Calculated properties

The (11-20) surface plane of Al2AsSb in R3m (14.6 Å thick layer) was studied in LDA, where its electron affinity equals 4.7 eV.
The (11-20) surface plane of CuInS2 in P63/mmc (3.9 Å thick layer) was studied in PBE, where its electron affinity equals 4.0 eV. Measurements on CuInS2 (chalcopyrite, I-42d) find an electron affinity of 4.04 eV.
Within LDA, the (110) surface plane of zinc-blende ZnO (6.4 Å thick layer) is found to have an electron affinity of 5.0 eV. Experimentally, ZnO (P63mc) has an electron affinity of 4.35 eV (approximate).
The (11-20) surface plane of hexagonal CdTe (6.9 Å thick layer) was studied in SCAN, where its electron affinity equals 3.5 eV. As measured, CdTe (F-43m) has an electron affinity of 4.28 eV.
Within rev-vdW-DF2, a (0001) film of MgTiO3 (about 9 Å thick) is found to have an electron affinity of 2.5 eV.
The (11-20) surface of GaAl2Sb3 in P3m1 (8.7 Å film) was studied in r²SCAN+rVV10, where its electron affinity equals 4.1 eV.
The (11-20) surface plane of Al2NP in P3m1 (5.2 Å thick layer) was studied in LDA, where its electron affinity equals 4.2 eV.
A sheet of WSSe in Cm (2 layers) was studied in rev-vdW-DF2 (remark: doubtful), where its electron affinity equals 3.9 eV.
A (110) slab of GaP (approximately 8 Å thick, with Sb on the outermost P sites) was studied in LDA, where its electron affinity equals 4.2 eV.
The (100) surface plane of HfGeO4 in I-4m2 (3.8 Å thick layer) was studied in HSE06@PBE, where its electron affinity equals 4.1 eV.
The (100) surface plane of ZrO2 in P42/nmc (5.4 Å thick layer) was studied in HSEsol, where its electron affinity equals 1.7 eV. Experiment gives ZrO2 (phase not stated) an electron affinity of 2.5 eV.
The (001) surface plane of Ge4Si in C2/m (16.5-Å-thick slab passivated with hydrogen) was studied in PBE, where its electron affinity equals 3.8 eV.